compound, symmetry, case, lab value, method, remark, result
CsCl-type YMg, -, -, C44 39 GPa, PBE+D3, -, second-order elastic constant C33 53.9 GPa; second-order elastic constant C44 41.2 GPa; second-order elastic constant C66 41.2 GPa
half-Heusler ZrNiSn, -, -, "band gap 0.45 eV (half-Heusler, single crystal, optical reflectivity with Kramers-Kronig analysis)", DFT-PBE, -, theoretical Eg 0.51 eV
MgO (magnesium oxide), Fm-3m, -, "band gap 7.8 eV (rock-salt, approximate)", revPBE, -, theoretical Eg 4.33 eV
pyrite-type MnSe₂, Pa-3, -, "MnSe2 (P-3m1): saturation moment per atom 1.3 μB (monolayer, film, approximate, MBE-grown on GaSe-seeded GaAs)", DFT-HSE06, in its own antiferromagnetic order, net magnetic moment μ 0.00 μB/atom
demicheleite-(Br) (BiSBr), -, -, "a = 8.02, b = 4.01, c = 9.7 Å (diffraction, on the paper's own axes)", r2SCAN+rVV10, -, a-axis lattice constant 8.230 angstrom; lattice parameter b 4.060 angstrom; cell parameter along the c axis 9.821 angstrom
RbClO₃, R3m, -, formation enthalpy -392.4 kJ/mol (298 K), rev-vdW-DF2, -, formation enthalpy -0.84 eV/atom
BaTiSi₃O₉, P-6c2, -, volume 13.31 Å³/atom (diffraction), DFT-r2SCAN, -, mean atomic volume 13.4 Å³ per atom
RbAuI₃ (rubidium gold iodide), C2/m, -, -, "HSE06, corrected for spin-orbit coupling", -, formation enthalpy -0.75 eV/atom
tiemannite (HgSe), -, -, formation enthalpy -10.4 kcal/mol (298 K), r2SCANh, -, formation enthalpy -0.29 eV/atom
SrMgSnSe₄ (strontium magnesium tin selenide), Fdd2, -, SrMgSnSe4 (orthorhombic): band gap 1.8 eV, r2SCANh, -, theoretical Eg 3.02 eV
cementite (Fe₃C), Pnma, -, "formation enthalpy 5.98 kcal/mol, or 0.0648 eV/atom (orthorhombic, 298 K)", r2SCAN+D4, -, formation enthalpy 0.14 eV/atom
delafossite CuInO2, R-3m, -, volume 13.60 Å³/atom (diffraction), optB86b-vdW, -, mean atomic volume 13.9 Å³ per atom
cubic SrTiO₃, Pm-3m, -, volume 11.91 Å³/atom (diffraction), MS2, -, mean atomic volume 11.9 Å³ per atom
Heusler Rh₂MnGe, -, -, net moment 1.16 μB/atom, r2SCAN+D3, -, net magnetic moment μ 1.25 μB/atom
Zr₂InC MAX phase, -, -, "a = 3.34, c = 14.91 Å (MAX phase)", r2SCANh, -, a-axis lattice constant 3.358 angstrom; cell parameter along the c axis 15.009 angstrom
orthorhombic GdMnO₃, -, -, "Debye temperature 474 K (calorimetric, approximate, from low-temperature specific heat)", DFT-PBE, -, speed of sound for longitudinal waves 5.53 km s⁻¹; shear-wave speed 2.98 km s⁻¹; Debye temperature 431 K
K2Te, Fm-3m, -, -, HSE06+D3, -, theoretical direct gap Eg^dir 3.22 eV
wurtzite AlN, P63mc, on the r2SCAN structure, "refractive index 2.2 (wurtzite, 300 K)", "r2SCAN with independent particles and HSE06's gap, at long wavelengths", -, refraction index 1.99; Δn 0.0367
alpha-B₆O, -, -, "bulk modulus 221 GPa (ceramic, 298 K, with <1% B2O3, extrapolated to zero porosity)", vdW-DF2, -, incompressibility 219 GPa
LuCo3B2, P6/mmm, -, -, vdW-DF-cx, -, formation enthalpy -0.58 eV/atom
hexagonal MgB₂, -, -, -, AM05, "the same as without the splitting, since it is a metal in AM05", top Γ-point phonon frequency ν_max with the long-range dipole-dipole (LO-TO) correction 694 cm⁻¹
NaSi3BO8, P-1, -, "a = 7.839, b = 12.373, c = 6.807 Å (triclinic feldspar, B ordered in T1o, single crystal, 300 K, C-1 setting, single-crystal X-ray diffraction, on the paper's own axes)", vdW-DF-cx, -, "a-axis lattice constant 6.850 angstrom; lattice parameter b 7.216 angstrom; cell parameter along the c axis 7.483 angstrom; α 115.39 degrees; β 100.80 degrees; unit cell angle ∠(a, b) 106.74 degrees"
ilmenite MgTiO₃, -, -, -, PBE+D3, the highest of several in any direction, wavenumber of the LO mode at the zone centre 794 cm⁻¹
wolframite-type MnWO₄, -, -, "static permittivity 19.3 (298 K, component 11, at 5 to 500 kHz)", DFT-HSE06, -, static dielectric constant 15.6